First-principles data

crystal	space group	system	experimental value	method	remark	result
AlBa3O5	I4/mcm	-	-	r²SCAN	-	maximum magnetic moment on an individual atom 0.43 μB; Js 0.08 T; magnitude of the spin polarisation of the Fermi-level density of states 100 %
BiKS2	C2/c	-	-	PBEsol	-	magnetization M 0.0 μB per atom
RuSr2Si	R3m	-	-	r²SCAN+rVV10	-	formation enthalpy -0.3 eV per atom
Ti13P2S27	R3	-	-	HSE06+D3	-	magnetization M 0.0 μB per atom
ZrSc4N5(100)	Cmmm	-	-	r²SCAN	-	vacuum work function 2.4 eV
GaAgP2S6	Pbca	-	-	HSE06	-	calculated minimum direct band gap 3.33 eV
MgHgTe2	I-42d	-	-	HSE06 with spin-orbit coupling	-	calculated energy gap 1.3 eV
Pt4Ni5	I4/mmm	neutral V_Ni defect	-	r²SCAN	-	M_tot(with vacancy) − M_tot(pristine) -1.05 μB
SrBePO5H	P21/c	-	-	HSE06	-	formation enthalpy -2.5 eV per atom
Cd2ZnBeS4	I-4	-	-	G0W0 from r²SCAN (with r²SCAN's spin-orbit coupling added)	-	minimum vertical band gap from one-shot GW with spin-orbit coupling 3.47 eV; calculated G0W0+SOC direct–fundamental gap difference 0.00 eV
2H-CaGe2	-	-	-	r²SCAN	-	magnetization M 0.0 μB per atom
Ge2NbF9(10-10)	P-3c1	-	-	r²SCAN+rVV10	-	surface energy 0.1 J/m^2
Ga4Si9P10Te3	Pm-3	-	-	HSE06	-	calculated energy gap 0.9 eV
Ga2Zn5Mg6Sb2O18F2	I-4	ion: Mn2+	-	a hybrid's calculation of manganese's light (HSE06 ΔSCF on r²SCAN+U's structure, scaled to measurement)	-	Eem(Mn²⁺) 2.54 eV
ZnBaS2	Pnma	-	-	r²SCAN	-	bulk modulus B0 53 GPa
Cu2Ta4O11	C2/c	-	-	HSE06	-	calculated minimum direct band gap 2.77 eV; bandgap calculated with spin–orbit coupling (SOC) 2.47 eV
InSi4S	R-3m	-	-	the study of doping limits (r²SCAN+rVV10, against HSE06's band edges)	-	p-type pinning energy relative to the VBM -0.08 eV; EC − EF at the n-type doping limit -0.60 eV
LaBa3LiTeO8(010)	Cmcm	-	-	r²SCAN+rVV10	the crystal distorts in a learned potential	semilocal ionization energy 4.31 eV; EA (semi-local DFT) 1.00 eV
Pb3Ta2S4	R-3m	-	-	vdW-DF3-opt2	-	magnetization M 0.0 μB per atom
AlCoFe4(001)	P4/mmm	-	-	r²SCAN	-	surface energy 2.0 J/m^2
Ba2Sr2Sn3O10	Cmce	-	-	HSE06	-	calculated minimum direct band gap 3.34 eV; bandgap calculated with spin–orbit coupling (SOC) 3.30 eV
Al2MgGeO6	R-3	-	-	r²SCAN	-	density 4.52 g cm⁻³; energy relative to competing phases 77 meV per atom; cohesive energy (E_coh) 5.74 eV per atom
IrO2	Pa-3	(111) surface	-	BEEF-vdW, on RPBE's structures	-	ΔE_ads of H* (DFT, BEEF-vdW) -0.88 eV; ΔE_ads of S* (DFT, BEEF-vdW) -0.18 eV; hydrogen adsorption energy minus sulfur adsorption energy with the BEEF-vdW functional -0.70 eV
Pd2Na2Sb	Cmce	-	-	r²SCAN+rVV10	-	atomic volume 22 Å³/atom
Sr4Sb2Te	I-42d	-	-	HSE06	-	calculated energy gap 2.0 eV
B3 MgTe	-	-	band gap 3.4 eV (zincblende, direct, low temperature)	HISS	-	calculated Eg (HISS) 3.72 eV; calculated smallest vertical gap relative to the band gap Eg, both from HISS 0.00 eV
Sn7Hf3O20	P2/m	-	-	HSE06	-	calculated minimum direct band gap 3.18 eV; bandgap calculated with spin–orbit coupling (SOC) 3.18 eV; density 7.66 g cm⁻³; energy relative to competing phases 12 meV per atom
NdLiCl4	I41/a	-	-	r²SCAN+rVV10	4f moments left out	magnetization M 0.0 μB per atom
AlZnCu2Pt4	P4/mmm	-	-	r²SCAN	-	density 15.07 g cm⁻³; energy relative to competing phases -6 meV per atom; cohesive energy (E_coh) 5.04 eV per atom; DOS(EF) 0.27 per eV per atom
MoC	I41md	-	MoC (phase not stated): formation enthalpy -2 kcal/mol (298 K)	r²SCAN	-	formation enthalpy -0.1 eV per atom
PdSc15O40Se8	P1	-	-	r²SCAN	the magnetic order is undecided	magnetization M 0.0 μB per atom
LuCo4B4	P42/nmc	-	-	r²SCAN	-	magnetization M 0.0 μB per atom